Simulation summary

HISS gives B2 Co3 Zn2 (Cmmm) (at the lattice parameters of Co3Al2B2) a density of states within about 0.2 eV of the Fermi level of 0.158 states/eV per atom, a spin polarisation near the Fermi level of 9.48 % and a largest spin moment on one atom of 1.869 μB.
rVV10 gives C14H10Cl4FeO2S7 (P-1) (at 4 gigapascals) (remark: doubtful: the cell isn't fully relaxed; without LO-TO splitting) a highest zone-center phonon of 3151 cm⁻¹.
DFT-r2SCAN predicts that Ba2 Br1 Ga1 O3 (P4/nmm) (at 9 gigapascals) has a hole mass (harmonic mean over directions) of 2.107 m_e.
DFT-r2SCAN predicts that Cd1 Mn1 Te2 (Cm) has a formation energy of -0.58 eV per atom.
DFT-HSE06 predicts that InAl5SbAs5 (Pmm2) has a formation energy of -0.52 eV per atom.
DFT-PBEsol gives Al1 Sc2 Zn1 (P4/mmm) a formation energy of -0.44 eV per atom.
DFT-PBEsol gives D03 trimanganese silicide (+0.5% biaxial strain parallel to (001)) (remark: doubtful) a volume of 10.8 Å³ per atom. In the lab, unstrained Mn3Si (Fm-3m) shows a volume of 11.67 Å³/atom (diffraction).
DFT-PBEsol predicts that Al6 Co1 (R-3m) has a density of 3.506 g/cm³, a mean distance to the nearest neighbour of 2.647 Å, a lattice constant a of 2.813 Å, a lattice constant c of 45.79 Å and a mean distance from the Al site to its 12 nearest neighbours of 2.793 Å.
MACE-MPA-0+D3(BJ) (machine-learned potential) predicts that In1 P1 S1 Zn1 (R3m) has a formation energy of -0.47 eV per atom.
DFT-HSE06 gives Hg2 Se1 Te3 Zn2 (P-4m2) a volume of 30.4 Å³ per atom.
DFT-HSE06 predicts that Ag1 In1 Se4 Zn2 (Pm) has a computed band gap of 0.57 eV.
DFT-r2SCAN predicts that Zr2AlC MAX phase (P63/mmc) has a density of states within about 0.2 eV of the Fermi level of 0.304 states/eV per atom, a shear modulus (Hill average) of 98.77 GPa, a Young's modulus (Hill average) of 236.7 GPa, an elastic constant C11 of 275.4 GPa, an elastic constant C12 of 63.99 GPa and an elastic constant C13 of 65.04 GPa.
DFT-PBEsol gives Rb2InGaAs2O (Cm) (at 2 GPa) (remark: doubtful) a hole mass (harmonic mean over directions) of 0.351 m_e.
WC predicts that Y2NiZn (P4/mmm) has a density of states within about 0.2 eV of the Fermi level of 0.615 states/eV per atom, a mean Fermi velocity of 4.303 10⁵ m/s, a shear modulus (Hill average) of 35.33 GPa, a Young's modulus (Hill average) of 92.44 GPa, an elastic constant C11 of 129.9 GPa and an elastic constant C12 of 58.14 GPa.
HSE06+D3 predicts that GeH3Cl (Cmc21) (on the lattice of SiH3Cl) has a computed band gap of 6.13 eV.
r2SCAN+rVV10 predicts that Hf3TaSe7Te (P3m1) has a density of states within about 0.4 eV of the Fermi level of 0.257 states/eV per atom.